## W2CrMn (Fm-3m), lattice parameters set to Nb2CrMn values
r2SCAN meta-GGA results
net magnetization: 0.4 Bohr magnetons per atom

## Rb2MnCl6 (Fm-3m), parallel magnetic moments
DFT (PBEsol) results
net magnetization: 0.3 Bohr magnetons per atom

## KCoF3 (P4/mmm)
optB86b-vdW results
net magnetization: 0.0 Bohr magnetons per atom

## Cu3As2O8 (P-1), -2.25% uniaxial deformation along [100], cell otherwise fixed
DFT (PBEsol) results
remark: not the ground state
net magnetization: 0.2 Bohr magnetons per atom

## Mn2AlB2 MAB phase, (100) plane strained biaxially by -2.4%
optPBE-vdW results
net magnetization: 0.1 Bohr magnetons per atom

## RbNaLiNiO2 (I-4m2)
DFT (PBEsol) results
net magnetization: 0.2 Bohr magnetons per atom

## KCrF6 (R-3), parallel magnetic moments
r2SCAN meta-GGA results
net magnetization: 0.1 Bohr magnetons per atom

## NdBr3 (Cmcm)
r²SCAN+D3(BJ) results
net magnetization: 0.8 Bohr magnetons per atom

## PuB2C (R-3m)
r2SCAN meta-GGA results
net magnetization: 1.2 Bohr magnetons per atom

## Fe3CoPdIr (P3m1)
HSE06 hybrid DFT results
net magnetization: 2.1 Bohr magnetons per atom

## BiNi2F9 (P321)
MS0 results
net magnetization: 0.2 Bohr magnetons per atom

## SrRuFeO6 (P-31c), -1.5% biaxial strain in the (0001) plane
mBEEF results
net magnetization: 0.7 Bohr magnetons per atom

## PdNi2Zn (P4/mmm)
DFT (PBEsol) results
net magnetization: 0.3 Bohr magnetons per atom

## Cu4O3 (I41/amd), +0.75% uniaxial strain along [100]
DFT (PBEsol) results
net magnetization: 0.1 Bohr magnetons per atom

## Nb2Co3NiSi4 (P-4m2)
PBEsol+SOC results
net magnetization: 0.1 Bohr magnetons per atom

## Ni5Al (Pmmn)
rev-vdW-DF2 results
net magnetization: 0.2 Bohr magnetons per atom

## Mn3Zn11 (Immm), -3% biaxial strain in the (001) plane
r2SCAN meta-GGA results
net magnetization: 0.7 Bohr magnetons per atom

## BaMn2PBi (I4mm)
HSE06 hybrid DFT results
remark: not the ground state
net magnetization: 1.6 Bohr magnetons per atom

## PtCo4Ni3 (Pmm2)
AM05 results
net magnetization: 1.1 Bohr magnetons per atom

## ZrFe2Sb (P63/mmc)
r2SCAN meta-GGA results
remark: not the ground state
net magnetization: 1.0 Bohr magnetons per atom

## O (R-3m), 1.5 GPa
LC-ωPBE results
net magnetization: 1.0 Bohr magnetons per atom

## Ti2TaFe (I4/mmm)
r2SCAN meta-GGA results
net magnetization: 0.2 Bohr magnetons per atom

## VSn4 (I-42m), +2% uniaxial deformation along [100], cell otherwise fixed
DFT (PBEsol) results
net magnetization: 0.0 Bohr magnetons per atom

## Ba2SrFe3O9 (P-3m1)
r²SCAN+rVV10 results
net magnetization: 0.8 Bohr magnetons per atom

## ReFeCoGe (F-43m)
HISS results
net magnetization: 1.0 Bohr magnetons per atom

## L10 NiFe (P4/mmm)
rev-vdW-DF2+SOC results
net magnetization: 1.6 Bohr magnetons per atom
experiment: Fe0.5Ni0.5 (alloy, Fm-3m): saturation moment per atom 1.69 μB (experimental value quoted from Swartzendruber et al.)

## Cr3Fe5 (Cmmm), (001) plane strained biaxially by -2%
mBEEF results
remark: doubtful
net magnetization: 0.6 Bohr magnetons per atom

## Cu4P6N12O (I-43m)
PBEsol+SOC results
net magnetization: 0.2 Bohr magnetons per atom

## antiperovskite Co3CuN
HSE06 hybrid DFT results
net magnetization: 1.1 Bohr magnetons per atom

## Mo4CrMn3 (P4/mmm), (001) plane strained biaxially by +3%
mBEEF results
remark: doubtful
net magnetization: 0.6 Bohr magnetons per atom

## cubic PbVO3 (Pm-3m), on the lattice of BaVO3
DFT (PBEsol) results
net magnetization: 0.1 Bohr magnetons per atom

## Hf2Pt2Co2ZnGa (P-4m2)
r2SCAN meta-GGA results
net magnetization: 0.4 Bohr magnetons per atom